Calculated properties

tetragonal BaCoLaO4 in I4mm was studied in AM05, where its total magnetic moment per atom equals 0.35 μB per atom.
Within r2SCAN-L, trigonal FRuS in P3m1 is found to have a total magnetic moment per atom of 0.25 μB per atom.
Within HLE17, cubic Fe2GaMn in Fm-3m (remark: not the ground state) is found to have a total magnetic moment per atom of 1.93 μB per atom.
Within r2SCAN, orthorhombic CaCoLaRh in Amm2 (remark: doubtful: it relaxed to a cell whose proportions differ from the given one's by over 8%) is found to have a total magnetic moment per atom of 0.37 μB per atom.
cubic CoFeSiTi in F-43m (biaxial ε_∥ = +0.75%, (001) plane) was studied in MS-B86bl, where its total magnetic moment per atom equals 0.25 μB per atom. As measured, unstrained CoFeSiTi (F-43m) has a saturation moment per atom of 0.3108 μB (magnetometry).
orthorhombic F6NO2Pt in Cmmm (at a pressure of 4.5 GPa) was studied in r2SCAN+D3(BJ), where its total magnetic moment per atom equals 0.10 μB per atom.
Within HISS, tetragonal Co3NiSc6Zn2 in I4mm is found to have a total magnetic moment per atom of 0.19 μB per atom.
cubic Fe2InRe in Fm-3m (lattice parameters set to MnFe2In values) was studied in PBEsol, where its total magnetic moment per atom equals 0.49 μB per atom.
Within rVV10, monoclinic CuF3 in C2/m (biaxial ε_∥ = -0.8%, (001) plane) is found to have a total magnetic moment per atom of 0.50 μB per atom.
monoclinic Co2Ni2Ru in C2/m was studied in PBEsol, where its total magnetic moment per atom equals 0.84 μB per atom.
Within AM05, monoclinic CuNi3Pt2 in C2/m is found to have a total magnetic moment per atom of 0.41 μB per atom.
cubic AlCo2Ta in Fm-3m ([110] axis strained uniaxially by -0.75%) was studied in WC, where its total magnetic moment per atom equals 0.49 μB per atom. In experiments on unstrained AlCo2Ta (L2_1, Fm-3m), the saturation moment per atom is 0.375 μB.
Within r2SCAN, orthorhombic CoNiPdPt in Imma is found to have a total magnetic moment per atom of 0.94 μB per atom.
Within r2SCAN, orthorhombic Au8NbV in Cmmm is found to have a total magnetic moment per atom of 0.11 μB per atom.
Cs2VMnF6 in Fm-3m was studied in PBEsol, where its total magnetic moment per atom equals 0.20 μB per atom.
trigonal Se7TeVW3 in P3m1 was studied in rVV10, where its total magnetic moment per atom equals 0.08 μB per atom.